Task: estimate the non-SCC DFTB+LJ (tight binding) result for C₂₀H₁₄N₂ in P1̄, #2 (at 3 GPa).
Answer: calculated band gap 1.9 eV

Q: What does r²SCAN give for YGe₃ (yttrium germanide) in Cmcm, #63 (+2% biaxial strain in the (100) plane)?
A: The longest Y bond length in the first coordination shell is 3.284 Å and the relative change in the (100) interplanar spacing is -1.377 %.

Q: What does r²SCAN give for NbPt3 in I4/mmm (+1.2% biaxial strain in the (001) plane)?
A: The average v_F is 4.763 10⁵ m/s, the strain energy is 4.274 meV atom⁻¹ and the half-trace of the in-plane stress tensor (compression negative) is 3.859 GPa.

Task: estimate the HSE06 result for Ni₃AuSn₂Sb (nickel gold tin antimonide) in Cm, #8 (+3% biaxial strain in the (001) plane).
Answer: electronic DOS in a window of about ±0.2 eV centered on the Fermi energy 0.348 states/eV per atom

Q: What does HSE06 give for Cu₂ZrTe₃ (copper zirconium telluride) in Imm2, #44 (at 2 GPa)?
A: The calculated minimum direct energy gap is 1.271 eV.

Q: What does HSE06 give for WN (tungsten nitride) in P6₃mc, #186?
A: The calculated band gap is 0.0 eV.

Task: estimate the PBEsol result for ScAlN₂ (scandium aluminum nitride) in Cm, #8.
Answer: hole effective mass m_h* harmonically averaged over directions 0.324 m0

Task: estimate the PBEsol result for GaNbO₄ (gallium niobium oxide) in P2/c, #13.
Answer: formation energy -2.4 eV/atom

Task: estimate the GFN1-xTB (tight binding) result for In₄N₃P in Cm, #8 (+0.8% biaxial strain in the (001) plane).
Answer: volume 20 Å³/atom

Q: What does CAM-B3LYP give for Lu₂S₃ (lutetium sulfide) in Pnma, #62 (on the lattice of Sb2S3)?
A: The onset energy of strong light absorption (abs. coeff. 10/μm) is 5.973 eV, the reflectivity at 589 nm is 15.47 %, the refractive index at a wavelength of 589 nm is 2.297, the refractive index at a wavelength of 193 nm is 3.294 and the Im(ñ) at 193 nm is 0.445.

Task: estimate the PBEsol+D3 result for BeZn2Se2Te in P3m1 (+2.25% biaxial strain in the (10-10) plane, other dimensions held).
Answer: calculated minimum direct energy gap 0.392 eV

Q: What does PBEsol give for intermetallic Fe₅Cd in Cmmm, #65?
A: The ρ_calc is 8.748 g cm⁻³, the average nearest-neighbor distance is 2.439 Å, the unit cell dimension a is 4.130 Å, the cell parameter along the b axis is 12.15 Å, the c is 2.964 Å and the average distance from the Cd site to its 14 nearest neighbors is 2.725 Å.

Q: What does r²SCAN give for Zr4AlSiC2 in P-6m2?
A: The electronic DOS in a window of about ±0.2 eV centered on the Fermi energy is 0.378 states/eV per atom.

Q: What does MS-PBEl give for LaCuF₆ (lanthanum copper fluoride) in R3̄m, #166?
A: The maximum local spin moment is 1.156 Bohr magnetons.

Q: What does PBEsol give for NbSn₂Al₃Ca₃O₁₄ in P321, #150?
A: The calculated band gap is 3.0 eV.

Task: estimate the PBEsol result for TaNbAsP in Cm.
Answer: lowest zone-centre optic mode frequency (negative when imaginary) 120.5 cm-1

Q: What does BEEF-vdW give for CO in Pnma, #62 (at 0.5 GPa)?
A: The effective mass of electrons is 1.54 m0.

Task: estimate the r²SCAN result for In₃AlAs₄ (indium aluminum arsenide) in R3̄m, #166 (remark: doubtful).
Answer: electronic DOS in a window of about ±0.2 eV centered on the Fermi energy 0.483 states/eV per atom

Q: What does vdW-DF-C09 give for ZnNbF₆ (zinc niobium fluoride) in Fm3̄m, #225 (-1.5% biaxial strain in the (001) plane, other dimensions held) (remark: doubtful: the average over energy may be far from the value at the Fermi level itself, and can even change the other way)?
A: The electronic DOS in a window of about ±0.2 eV centered on the Fermi energy is 1.785 states/eV per atom.

Task: estimate the PBEsol result for intermetallic CrRu₂MgZn in Pmmn, #59.
Answer: lowest zone-centre optic mode frequency (negative when imaginary) -75.52 cm-1

Task: estimate the r2SCAN0 result for double perovskite Sr2AlTaO6 in Fm-3m (+0.5% biaxial strain in the (110) plane).
Answer: onset energy of strong light absorption (abs. coeff. 10/μm) 6.866 eV, reflectivity at 589 nm 9.984 %, refractive index at a wavelength of 589 nm 1.924, Im(ñ) at 589 nm 0.000, refractive index at a wavelength of 193 nm 2.418 and Im(ñ) at 193 nm 0.019

Task: estimate the LDA result for InAsS3Se in P1 (on the lattice of InPS3Se).
Answer: calculated band gap 1.3 eV

Q: What does Stillinger-Weber (force field) give for ZnHg₅S₂Te₄ in P3m1, #156 (+2% uniaxial strain along [1-100], other dimensions held)?
A: The strain energy is 2.735 meV atom⁻¹ and the σ (uniaxial, tension positive) is 1.490 GPa.

Task: estimate the PBEsol result for Au3Ag7 in C2/m.
Answer: calculated band gap 0.0 eV

Q: What does rev-vdW-DF2 give for Sb₈S₉ in R3̄m, #166 (-2.4% uniaxial strain along [1-100], other dimensions held)?
A: The strain energy is 4.487 meV atom⁻¹ and the σ (uniaxial, tension positive) is -2.391 GPa.

Q: What does HSE06+D3 give for HgO (mercury oxide) in P3₂21, #154?
A: The calculated band gap is 2.7 eV.
Measurements on HgO (Pnma) find a band gap of 1.9 eV (powder).

Task: estimate the GAM result for intermetallic Li₃LaAg₄ in R3̄m, #166 (remark: doubtful: it includes the strain energy of another functional's geometry).
Answer: formation energy 0.0 eV/atom

Q: What does HSE06 give for CuAlSSe in C2/m, #12?
A: The calculated minimum direct energy gap is 2.011 eV.

Task: estimate the rSCAN result for intermetallic Co₃Pt₂ in P3̄m1, #164 (-0.75% biaxial strain in the (0001) plane).
Answer: net magnetic moment μ 1.1 μB per atom

Task: estimate the PBEsol result for beta-tin Si.
Answer: volume 15 Å³/atom
Experimentally, Si (Fd-3m) has a volume of 20.02 Å³/atom (300 K, diffraction).

Q: What does PBEsol give for InGaSb₂ (indium gallium antimonide) in P4/mmm, #123 (+3% uniaxial strain along [110])?
A: The volume is 26 Å³/atom.

Task: estimate the LDA result for BaSrTl4Te4 in P2/m (remark: doubtful: it includes the strain energy of another functional's geometry).
Answer: formation energy -0.8 eV/atom